compound  symmetry  theory  result  experimental value
MgIn2Te4  I-4, #82  r²SCAN+rVV10 with independent particles and HSE06's gap, where absorption reaches 1 per μm  optical absorption edge taken at α = 1 μm⁻¹ 2.06 eV  -
wurtzite ZnO  P63mc  DFT-PBEsol  calculated smallest direct gap 0.71 eV  band gap 3.37 eV (powder, 10 K, photoluminescence)